First-principles data

crystal	method	volume [A^3/atom]	observed
rhombohedral LaFeO3	r²SCAN	12	LaFeO3 (Pnma): volume = 12.11 Å³/atom (diffraction)